First-principles data

According to GGA-PBE, orthorhombic rhenium molybdenum oxide ReMoO6 (space group Pmm2) (uniaxial strain ∥ [010]: -3%) has a DOS within ~0.2 eV of E_F of 0.153 states/eV per atom.
At the PET-OMat-S (machine-learned potential) level, rhombohedral Ti3TaCo8 intermetallic (space group R3m) shows an elastic constant C44 of 91.90 GPa.
At the GFN1-xTB (tight binding) level, trigonal indium gallium nitride InGa2N3 (space group P3m1) (biaxially strained by +1% in the (0001) plane) shows a cell volume per atom of 14 Å3/atom.
At the GGA-PBEsol level, tetragonal copper cadmium titanium sulfide Cu2CdTiS4 (space group I-42m) (biaxially strained by -2.25% in the (110) plane) shows an energy relative to the unstrained structure of 6.608 meV/atom and an average of the two in-plane principal stresses (tension taken as positive) of -2.409 GPa.
At the r2SCAN meta-GGA level, TaNb4CrN6 (space group P3m1) (+0.8% uniaxial strain along [11-20]) shows a DOS within ~0.4 eV of E_F of 0.289 states/eV per atom, an energy relative to the unstrained structure of 1.067 meV/atom and a uniaxial stress σ (positive in tension) of 4.219 GPa.
At the PBE+U level, orthorhombic yttrium vanadium oxide Y3VO6 (space group Cmc21) shows an E_f of -3.6 eV/atom.
At the DFT-LDA level, orthorhombic K2PbSnICl5 (space group Pmmm) shows a hole conductivity effective mass (directional harmonic mean) of 0.122 mₑ.
At the GGA-PBEsol level, monoclinic ordered CGe0.5Si2.5 (space group Cm) shows an average nearest-neighbor distance at the 4-coordinate C site of 1.905 Å.
According to GGA-PBE, triclinic ordered Ge0.5Si0.5O2 (space group P1) (ordered P1 structure with 25% unlike-atom pairs) has an energy difference ΔE with respect to the C2 arrangement having 75% dissimilar-atom pairs of -9.598 meV/atom.
Experiment gives Cr3Si (Pm-3n) a volume of 11.81 Å³/atom (diffraction). At the SevenNet-0 (machine-learned potential) level, cubic trichromium silicide (space group Pm-3n) shows a cell volume per atom of 12 Å3/atom.
At the GGA-PBE level, orthorhombic tin tungsten sulfide SnWS4 (space group Imma) (biaxially strained by +1% in the (001) plane) shows a longest center-to-vertex distance in the S coordination polyhedron of 2.696 Å and a strain component in the direction normal to (001) of -0.640 %.
At the GGA-PBEsol level, rhombohedral InGaPSb (space group R3m) (biaxially strained by -0.5% in the (0001) plane) shows an energy relative to the unstrained structure of 0.523 meV/atom and an average of the two in-plane principal stresses (tension taken as positive) of -0.606 GPa.